Compound	Space group	System	Method	Remark	Result	expt.
α-LiAlO2	R-3m	+1% biaxial strain in the (0001) plane, other dimensions held	HSE06@PBE	-	calculated E_g^dir 8.156 eV	-
1T-SnSe2	P-3m1	-	rev-vdW-DF2	-	incompressibility 32 GPa	-
KNbO3	Pm-3m, no. 221	-	GGA-PBE	-	formation energy per atom -2.5 eV/atom	KNbO3 (orthorhombic perovskite, Amm2): formation enthalpy = -1336 kJ/mol (powder, 298 K, oxide melt solution calorimetry with thermochemical cycle)
Ni6BC2	P-62m, no. 189	-	LDA	-	formation energy per atom 0.1 eV/atom	-
β-InGaO3	-	(010) in-plane biaxial strain of +4.5%	PET-OMat-S (machine-learned potential)	-	average volume per atom 14 Å3/atom	unstrained InGaO3 (P63/mmc): volume = 11.42 Å³/atom (diffraction)
SnGe	P63/mmc	-	GGA-PBEsol	doubtful: it relaxed to a cell whose proportions differ from the given one's by over 8%	N(E) within ~0.2 eV of E_F 0.554 states/eV per atom; Fermi velocity averaged over the Fermi surface 10.20 10⁵ m/s	-
ScCrWO6	P321	-	PBE+U	-	total magnetic moment per atom 0.3 μB/atom	-
Ca2TiVO6	P4/mmm, no. 123	-	PET-OMat-S (machine-learned potential)	-	average volume per atom 12 Å3/atom	-
Ti2MoN3	P-3m1, no. 164	-	GGA-PBE	-	average volume per atom 10 Å3/atom	-
NbSbBr	P3m1	-	PBE+D3(BJ)	-	N(E) within ~0.2 eV of E_F 0.655 states/eV per atom; Fermi velocity averaged over the Fermi surface 3.685 10⁵ m/s	-
Cd3B2Pb3C2	P-6m2, no. 187	cell parameters taken from Cd3B2Sn3C2	AM05	-	N(E) within ~0.2 eV of E_F 0.358 states/eV per atom	-
Cs3AgO	P63/mmc, no. 194	(10-10) in-plane biaxial strain of -3%	GGA-PBEsol	doubtful	harmonic mean of the directional hole effective masses 1.196 mₑ	-
NbWSSe3	P3m1	-1% biaxial strain in the (0001) plane	r²SCAN+D3(BJ)	-	lattice strain perpendicular to the (0001) planes 0.333 %	-
h-BN	-	(0001) in-plane biaxial strain of +1%	rev-vdW-DF2	-	a 2.535 Å; unit-cell parameter c 6.559 Å; crystal density 2.258 g/cm^3; average nearest-neighbour interatomic distance 1.464 Å; d_min(N–first shell) 1.464 Å; longest N–neighbour distance in the first coordination sphere 1.464 Å	unstrained BN (h-BN, P63/mmc): density = 2.27 g/cm³; unstrained BN (hexagonal B12, P63/mmc): a = 2.52, c = 6.7 Å
GeMoCS	P-6m2, no. 187	-	MACE-MPA-0 (machine-learned potential)	without LO-TO splitting	top zone-centre optical mode 423 cm-1	-
ordered Ga0.6Al0.4Sb	R3m, no. 160	-	GGA-PBEsol	doubtful: the gap is so narrow that the bands may be inverted	electron effective mass m* 0.02 mₑ	-
In3GaP3Sb	Pm, no. 6	+1% uniaxial strain parallel to [010]	GGA-PBEsol	-	average volume per atom 26 Å3/atom	-
PdNiSi2	P21/m, no. 11	(001) in-plane biaxial strain of +1.5%	PET-OMat-S (machine-learned potential)	-	average volume per atom 14 Å3/atom	-
Cr3AlN	Pm-3m, no. 221	cell parameters taken from Cr3GaN	GGA-PBE	-	N(E) within ~0.2 eV of E_F 1.104 states/eV per atom; largest on-site spin moment 0.000 μB	-
InGaS2	P-6m2	-	PBE+D3	-	incompressibility 35 GPa	-
PbTi2SnS6	P4/mmm, no. 123	-	PET-OMAD-S (machine-learned potential)	-	average volume per atom 21 Å3/atom	-
SiSH2	P4/mmm, no. 123	-	SCAN	-	N(E) within ~0.2 eV of E_F 0.176 states/eV per atom; Fermi velocity averaged over the Fermi surface 4.227 10⁵ m/s	-
rocksalt RbH	Fm-3m, no. 225	(001) in-plane biaxial strain of +1.5%	GGA-PBEsol	-	crystal density 2.712 g/cm^3; average nearest-neighbour interatomic distance 2.942 Å; d_min(H–first shell) 2.942 Å; longest H–neighbour distance in the first coordination sphere 3.000 Å; lattice strain perpendicular to the (001) planes -0.463 %	unstrained RbH (rock salt, Fm-3m): density = 2.6 g/cm³ (direct determination)
Ca2CuO2Cl2	I4/mmm, no. 139	(001) in-plane biaxial strain of +2%	MS2	-	N(E) within ~0.2 eV of E_F 0.122 states/eV per atom	-